| Compound | Space group | System | Functional | Remark | Result | observed |
|---|---|---|---|---|---|---|
| cadmium aluminum selenide | No. 111 | - | HSE06 | - | calculated bandgap 2.65 eV | CdAl2Se4 (I-4): band gap = 3.08 eV (13 K, optical energy gap) |
| AgCuIn2Te4 | I-42m | -1% biaxial strain in the (001) plane | r2SCAN+D3(BJ) | - | calculated direct band gap 0.291 eV | - |
| LiAuH2 | R-3m | +3% uniaxial strain along [0001] | PBEsol | - | ΔE vs. the undeformed cell 2.581 meV/atom; σ_uniaxial (tensile > 0) 2.738 GPa | - |
| Ir2InGa | P4/mmm | - | r²SCAN | - | lowest optical-branch frequency at the BZ center (negative for an imaginary mode) 65.63 cm⁻¹ | - |
| LiTiPtAl | No. 216 | - | HSEsol | - | calculated direct band gap 2.129 eV | - |
| RhInBr6 | No. 5 | - | PET-OMat-S+D3(BJ) (machine-learned potential) | - | bulk modulus B_0 16 GPa | - |
| NbVC | No. 122 | - | PET-MAD-S 1.6 (machine-learned potential) | - | lowest optical-branch frequency at the BZ center (negative for an imaginary mode) 95.31 cm⁻¹ | - |
| Bi2Sb4O8S | No. 2 | - | LDA | doubtful: the cell and its end members may not have kept one structure | E_mix (ref. Bi6O8S and Sb6O8S, both R-3) 1.374 meV/atom | - |
| Zn2SnGeN4 | No. 82 | - | PET-MAD-S 1.6 (machine-learned potential) | - | lowest optical-branch frequency at the BZ center (negative for an imaginary mode) 161.3 cm⁻¹ | - |
| indium(I) bromide | No. 63 | - | PBEsol | - | cell volume per atom 30.2 A^3/atom | volume = 32.67 Å³/atom (diffraction) |
| TiVCo2Bi2 | No. 115 | - | PBEsol | - | electronic density of states near the Fermi level (within about 0.2 eV) 0.716 states/eV per atom; spin polarisation of the electronic states near the Fermi level 91.63 %; arithmetic mean of the Voigt and Reuss shear moduli 46.57 GPa; E_VRH 125.4 GPa; single-crystal elastic constant C11 194.8 GPa; single-crystal elastic constant C12 126.4 GPa | - |
| LaTiN2 | No. 166 | - | PET-MAD-S 1.6 (machine-learned potential) | - | arithmetic mean of the Voigt and Reuss shear moduli 119.2 GPa; E_VRH 292.6 GPa; single-crystal elastic constant C11 297.0 GPa; single-crystal elastic constant C12 81.73 GPa; single-crystal elastic constant C13 120.0 GPa; single-crystal elastic constant C33 403.5 GPa | - |
| Sr3MgGe2 | Pn-3m | - | HSE06 | - | calculated bandgap 0.00 eV | - |
| AgGeNO | No. 26 | - | r2SCAN+D3(BJ)-ATM | - | formation energy -0.53 eV atom⁻¹ | - |
| lutetium oxide | No. 164 | at 8 gigapascals | r²SCAN | - | calculated direct band gap 4.780 eV | Lu2O3 (cubic, Ia-3) at ambient pressure: band gap = 5.8 eV |
| CaZn2PCl3 | No. 6 | same cell size and shape as CaZn2PBr3 | GW (G₀W₀@HSE06) | - | calculated direct band gap 4.122 eV | - |
| GaAl3P3As | Pm | - | PBEsol | - | cell volume per atom 21.0 A^3/atom | - |
| CSi7 | No. 8 | - | r²SCAN | without LO-TO splitting | ω_max(Γ) 726 cm⁻¹ | - |
| Hf2TiSiC4 | No. 156 | - | DD-RSH-CAM | - | calculated direct band gap 1.719 eV | - |
| ordered Sn0.5Ge1.5C | No. 156 | at 5 gigapascals | r2SCAN+SOC | - | cell volume per atom 16.2 A^3/atom | - |
| Ba4O3F | No. 221 | - | r2SCAN-L | - | electronic density of states near the Fermi level (within about 0.2 eV) 0.239 states/eV per atom | - |
| Pt3In | No. 65 | - | HISS | - | calculated bandgap 0.00 eV | Pt3In (Cu3Au type, Pm-3m): band gap = 0 eV (a metal, no gap) |
| aluminum tetraoxycarbide | No. 36 | uniaxial strain ∥ [001]: +0.75% | HSE06 | - | cell volume per atom 12.4 A^3/atom | unstrained Al4CO4 (Cmc21): volume = 12.46 Å³/atom (diffraction) |
| PtPd5As | P4/mmm | - | LDA | - | cell volume per atom 15.0 A^3/atom | - |
| TaNbAsP | Pmm2 | -3% biaxial strain in the (001) plane, other dimensions held | SevenNet-l3i5 (machine-learned potential) | - | ΔE vs. the undeformed cell 48.12 meV/atom; average in-plane stress (tensile positive) -15.88 GPa | - |
| CoBi2O6 | No. 162 | uniaxial strain ∥ [0001]: +2.4% | SevenNet-l3i5 (machine-learned potential) | without LO-TO splitting | ω_max(Γ) 499 cm⁻¹ | - |
| TlCdRhI6 | P312 | - | PBEsol | - | lowest optical-branch frequency at the BZ center (negative for an imaginary mode) 10.37 cm⁻¹ | - |
| Ca2MgO3 | No. 164 | - | PBEsol+D3(BJ) | - | lowest optical-branch frequency at the BZ center (negative for an imaginary mode) 175.4 cm⁻¹ | - |
| CuInSnTe3Se | P1 | - | r²SCAN | - | formation energy -0.33 eV atom⁻¹ | - |
| Al3PAs2 | No. 186 | uniaxial strain ∥ [1-100]: -1% | GFN1-xTB (tight binding) | - | ΔE vs. the undeformed cell 0.577 meV/atom; σ_uniaxial (tensile > 0) -0.862 GPa | - |
| Ta3C2 | R-3m | - | r²SCAN | - | formation energy -0.75 eV atom⁻¹ | - |
| Ta5V | No. 123 | +3% strain along [110], no Poisson relaxation | PET-OMat-S (machine-learned potential) | - | ΔE vs. the undeformed cell 10.65 meV/atom; σ_uniaxial (tensile > 0) 6.394 GPa | - |